Simulation summary

Within SOGGA11, PdFe2Te4 [C2/m, no. 12] (parallel spin configuration) is found to have a maximum site-projected spin moment of 0.944 Bohr magnetons.
Measurements on NiWO4 (P2/c) find an ordered moment of 2.25 μB (for Ni, by neutron diffraction, on a single crystal). monoclinic NiWO4 was studied in WC, where its maximum site-projected spin moment equals 1.563 Bohr magnetons.